| compound | space group | case | theory | remark | result | observed |
|---|---|---|---|---|---|---|
| wurtzite AlN | - | - | PBE+D3(BJ) | - | Voigt–Reuss–Hill shear modulus 123.7 GPa; E_Hill 306.6 GPa; total energy per atom referenced to the zinc-blende (B3) structure -21.03 meV atom⁻¹; ν_VRH 0.240; Vickers hardness predicted by an empirical model 18.67 GPa | shear modulus 135 GPa (isotropic average of measured elastic constants), Young's modulus 308 GPa (ceramic, 298 K, dense), Poisson's ratio 0.24 (ceramic), Vickers hardness 1200 kgf/mm² (hexagonal) |
| 3C-SiC | F-43m, #216 | - | PBE | - | Voigt–Reuss–Hill shear modulus 192.7 GPa; E_Hill 443.8 GPa; c11 390.6 GPa; c12 123.3 GPa; c44 246.2 GPa | shear modulus 168 GPa (β, ZnS type), Young's modulus 430 GPa (β, cubic), C11 395 GPa, C12 142 GPa (β, single crystal, 298 K), C44 252 GPa (β (zincblende)) |
| monoclinic HfPtS2Se2 | Pm, #6 | - | PET-OMAD-S+D3(BJ) (machine-learned potential) | - | Voigt–Reuss–Hill shear modulus 30.13 GPa; E_Hill 76.43 GPa; ν_VRH 0.268 | - |
| wurtzite InSb | - | - | PBEsol | doubtful | Voigt–Reuss–Hill shear modulus 19.77 GPa; E_Hill 51.40 GPa; c11 71.36 GPa; c12 32.91 GPa; c13 22.84 GPa; c33 85.36 GPa | InSb (F-43m): shear modulus 23 GPa (isotropic average); InSb (zincblende, F-43m): Young's modulus 61.9 GPa (isotropic polycrystal average) |
| trigonal Al2NP | P3m1, #156 | - | PBE | - | Voigt–Reuss–Hill shear modulus 56.18 GPa; E_Hill 144.2 GPa; c11 177.9 GPa; c12 77.59 GPa; c13 62.05 GPa; c33 247.2 GPa | - |
| BaPd2Bi2 | P4/mmm | - | PET-OMat-S (machine-learned potential) | - | Voigt–Reuss–Hill shear modulus 15.61 GPa; E_Hill 42.25 GPa; c11 81.62 GPa; c12 21.82 GPa; c13 43.02 GPa; c33 54.74 GPa | - |
| cubic Sc3GaGe | Pm-3m, #221 | - | PET-OMAD-S (machine-learned potential) | - | Voigt–Reuss–Hill shear modulus 39.66 GPa; E_Hill 98.74 GPa; c11 180.7 GPa; c12 6.37 GPa; c44 21.93 GPa; ν_VRH 0.245 | - |
| fluorite-type PtSn2 | Fm-3m | - | MACE-MPA-0 (machine-learned potential) | - | Voigt–Reuss–Hill shear modulus 23.66 GPa; E_Hill 64.85 GPa; c11 132.1 GPa; c12 59.41 GPa; c44 17.63 GPa | - |
| monoclinic YSc2In2N5 | Cm, #8 | - | MACE-MPA-0 (machine-learned potential) | - | Voigt–Reuss–Hill shear modulus 105.7 GPa; E_Hill 261.3 GPa | - |
| cubic GdScFe4 | F-43m, #216 | - | SevenNet-0 (machine-learned potential) | - | Voigt–Reuss–Hill shear modulus 30.59 GPa; E_Hill 82.07 GPa; c11 117.7 GPa; c12 70.51 GPa; c44 36.42 GPa; ν_VRH 0.341 | - |
| hexagonal La2F3Br3 | P-6, #174 | - | PBEsol | - | Voigt–Reuss–Hill shear modulus 13.94 GPa; E_Hill 38.63 GPa; c11 80.01 GPa; c12 37.38 GPa; c13 43.33 GPa | - |
| tetragonal ordered AlP0.5Sb0.5 | P-4m2, #115 | - | SevenNet-0 (machine-learned potential) | - | Voigt–Reuss–Hill shear modulus 24.54 GPa; E_Hill 65.72 GPa; c11 102.5 GPa; c12 40.58 GPa; c13 56.69 GPa; c33 101.9 GPa | - |
| MoAg | P4/mmm | - | PET-OMat-S (machine-learned potential) | - | Voigt–Reuss–Hill shear modulus 45.39 GPa; E_Hill 124.6 GPa; ν_VRH 0.372; polycrystalline longitudinal sound velocity 4.643 km s⁻¹; shear sound speed (polycrystalline) 2.094 km s⁻¹; Debye temperature from elastic constants 277.0 K | - |
| trigonal ordered Cd0.25Zn0.75S0.75Te0.25 | P3m1, #156 | - | Stillinger-Weber (force field) | - | Voigt–Reuss–Hill shear modulus 38.30 GPa; E_Hill 101.0 GPa; c11 165.5 GPa; c12 76.26 GPa; c13 57.59 GPa; c33 131.8 GPa | - |
| monoclinic ordered Sn0.5Ge0.25Si0.25 | Pm, #6 | - | MACE-MPA-0 (machine-learned potential) | - | Voigt–Reuss–Hill shear modulus 19.98 GPa; E_Hill 53.13 GPa; ν_VRH 0.329; Vickers hardness predicted by an empirical model 3.018 GPa; polycrystalline longitudinal sound velocity 3.971 km s⁻¹; shear sound speed (polycrystalline) 2.003 km s⁻¹ | - |
| tetragonal Pd2Si | I4/mmm, #139 | - | PET-OMat-S (machine-learned potential) | doubtful | Voigt–Reuss–Hill shear modulus 34.63 GPa; E_Hill 96.76 GPa; c11 204.0 GPa; c12 125.6 GPa; c13 138.4 GPa; c33 195.6 GPa | - |
| trigonal Ca2NH | P-3m1, #164 | same cell size and shape as Ca2NF | SevenNet-0+D3(BJ) (machine-learned potential) | - | Voigt–Reuss–Hill shear modulus 31.10 GPa; E_Hill 78.41 GPa; c11 120.6 GPa; c12 41.24 GPa; c13 17.00 GPa; c33 104.8 GPa | - |
| BAlP2 | P-4m2 | - | PBE | - | Voigt–Reuss–Hill shear modulus 75.71 GPa; E_Hill 184.7 GPa; c11 216.3 GPa; c12 29.12 GPa; c13 68.54 GPa | - |
| trigonal Hg3STe2 | P3m1, #156 | - | PET-OMat-S (machine-learned potential) | - | Voigt–Reuss–Hill shear modulus 13.06 GPa; E_Hill 34.98 GPa; c11 56.40 GPa; c12 25.88 GPa; c13 24.66 GPa; c33 63.74 GPa | - |
| hexagonal ZnTe | P6422, #181 | - | PET-MAD-S 1.6 (machine-learned potential) | - | Voigt–Reuss–Hill shear modulus 30.56 GPa; E_Hill 77.05 GPa; total energy per atom referenced to the zinc-blende (B3) structure 164.7 meV atom⁻¹; ν_VRH 0.261; polycrystalline longitudinal sound velocity 3.910 km s⁻¹; shear sound speed (polycrystalline) 2.225 km s⁻¹ | ZnTe (F-43m): shear modulus 23 GPa (polycrystal, 298 K), Young's modulus 61.1 GPa, Poisson's ratio 0.31, longitudinal speed of sound 3.8 km/s (298 K) |
| Cs2AuAlI6 | P4/mmm | - | PET-OMAD-S (machine-learned potential) | - | Voigt–Reuss–Hill shear modulus 11.24 GPa; E_Hill 29.19 GPa; c11 51.28 GPa; c12 14.09 GPa; c13 12.70 GPa; c33 38.11 GPa | - |
| tetragonal Mn6AuAlC2 | P4/mmm, #123 | - | MACE-MPA-0 (machine-learned potential) | - | Voigt–Reuss–Hill shear modulus 86.31 GPa; E_Hill 217.6 GPa; c11 274.1 GPa; c12 93.14 GPa; c13 91.57 GPa; c33 262.9 GPa | - |
| epsilon-Fe | - | - | MEAM (force field) | - | Voigt–Reuss–Hill shear modulus 46.79 GPa; E_Hill 128.8 GPa; c11 234.6 GPa; c12 157.8 GPa; c13 124.4 GPa; c33 281.9 GPa | Fe (Im-3m): shear modulus 82 GPa (polycrystal, electrolytic), Young's modulus 210 GPa (welded) |
| HfSiC2 | P3m1 | - | PET-OMat-S (machine-learned potential) | - | Voigt–Reuss–Hill shear modulus 52.41 GPa; E_Hill 141.9 GPa; c11 274.9 GPa; c12 95.89 GPa; c13 93.63 GPa; c33 346.4 GPa | - |
| BiSb3S2Te4 | R3m | - | PET-OMat-S+D3(BJ) (machine-learned potential) | - | Voigt–Reuss–Hill shear modulus 14.63 GPa; E_Hill 38.59 GPa | - |
| cubic V2WTi | Fm-3m, #225 | - | PET-OMat-S (machine-learned potential) | - | Voigt–Reuss–Hill shear modulus 32.88 GPa; E_Hill 92.76 GPa; c11 232.4 GPa; c12 142.8 GPa; c44 26.67 GPa; ν_VRH 0.410 | - |
| orthorhombic ordered Ta0.125Nb0.875N | Fmm2, #42 | - | MACE-MPA-0 (machine-learned potential) | - | Voigt–Reuss–Hill shear modulus 176.1 GPa; E_Hill 461.7 GPa; ν_VRH 0.311; polycrystalline longitudinal sound velocity 8.460 km s⁻¹; shear sound speed (polycrystalline) 4.432 km s⁻¹; Debye temperature from elastic constants 665.2 K | - |
| monoclinic Fe2GaP | P21, #4 | - | PET-OMat-S (machine-learned potential) | - | Voigt–Reuss–Hill shear modulus 85.13 GPa; E_Hill 215.5 GPa; ν_VRH 0.266; polycrystalline longitudinal sound velocity 5.966 km s⁻¹; shear sound speed (polycrystalline) 3.370 km s⁻¹; Debye temperature from elastic constants 490.7 K | - |
| rhombohedral Rh4PbAs | R-3m, #166 | - | PET-OMat-S (machine-learned potential) | - | Voigt–Reuss–Hill shear modulus 26.86 GPa; E_Hill 76.06 GPa; c11 172.9 GPa; c12 140.2 GPa; c13 137.3 GPa; c33 178.9 GPa | - |
| InSbNAs | P3m1 | - | PBEsol | - | Voigt–Reuss–Hill shear modulus 20.41 GPa; E_Hill 55.98 GPa; c11 99.93 GPa; c12 78.70 GPa; c13 39.28 GPa; c33 137.3 GPa | - |
| Hg3ZnSeTe3 | R3m | - | PET-MAD-S 1.6 (machine-learned potential) | - | Voigt–Reuss–Hill shear modulus 10.93 GPa; E_Hill 30.17 GPa; c11 62.46 GPa; c12 31.96 GPa; c13 28.27 GPa; c33 78.26 GPa | - |
| monoclinic Sr3Mg3N4 | P2/m, #10 | - | PET-OMat-S (machine-learned potential) | - | Voigt–Reuss–Hill shear modulus 34.59 GPa; E_Hill 88.42 GPa; ν_VRH 0.278; polycrystalline longitudinal sound velocity 5.682 km s⁻¹; shear sound speed (polycrystalline) 3.150 km s⁻¹; Debye temperature from elastic constants 393.8 K | - |